Calculated properties

Formula	Space group	Case	Theory	Theoretical band-gap energy [eV]	observed
SrN (strontium mononitride)	C2/m, No. 12	(001) facet, 13.3 Å slab	DFT-HSE06	0.00	-
Pb2TeSe	Pmma	-	DFT-HSE06	0.00	PbSe0.5Te0.5 (alloy, Fm-3m): band gap = 0.3 eV (300 K, optical gap)